DFT results

1. α-LiGaO2 [R-3m, no. 166]: rev-vdW-DF2 volume 9.1 Å^3/atom [lab value: LiGaO2 (Pna21): volume 10.75 Å³/atom (diffraction)]
2. ScZnAlC2 (scandium zinc aluminum carbide) [P-4m2, no. 115]: MACE-MPA-0 (machine-learned potential) lowest optical-branch frequency at the BZ center (negative for an imaginary mode) 71.26 cm^-1
3. InGaZnO4 (indium gallium zinc oxide) [R3m, no. 160], +1% uniaxial deformation along [11-20]: PBEsol directionally averaged hole effective mass (harmonic mean) 0.956 m0
4. intermetallic MnCoPtNi [Pmmm, no. 47], +3% equibiaxial strain in (001), other strain components zero: PBEsol magnetization M 1.46 μ_B/atom
5. Ge1 O6 Si2 [C2, no. 5]: LDA ΔEf -2.64 eV per atom
6. Be1 La2 Sb2 Se1 [P-6m2, no. 187]: r2SCAN volume 36.4 Å^3/atom
7. NiAs-type MoN, +6.75% [11-20]/[0001] shear strain: WC N(E) within ~0.2 eV of EF 0.482 states/eV per atom, average Fermi velocity 6.580 10⁵ m/s
8. Rb2Na2PBr [P4mm]: LDA lowest optical-branch frequency at the BZ center (negative for an imaginary mode) 49.66 cm^-1
9. intermetallic Tc2Al [I4/mmm, no. 139], -2.25% uniaxial deformation along [001]: PBEsol N(E) within ~0.2 eV of EF 0.544 states/eV per atom, average Fermi velocity 4.412 10⁵ m/s, E_strained − E_unstrained 3.660 meV atom⁻¹, uniaxial stress (+ tensile, − compressive) -3.711 GPa
10. Ge1 Sc2 Te4 [Cmme, no. 67]: PW91 (remark: doubtful: it includes the strain energy of another functional's geometry) ΔEf -0.81 eV per atom
11. intermetallic TiAgAl2 [P4/mmm, no. 123]: r2SCAN lowest optical-branch frequency at the BZ center (negative for an imaginary mode) 149.5 cm^-1
12. Hg2 Pb1 S2 Se1 [P3m1, no. 156]: PBE (remark: doubtful: the gap is so narrow that the bands may be inverted) directionally averaged hole effective mass (harmonic mean) 0.201 m0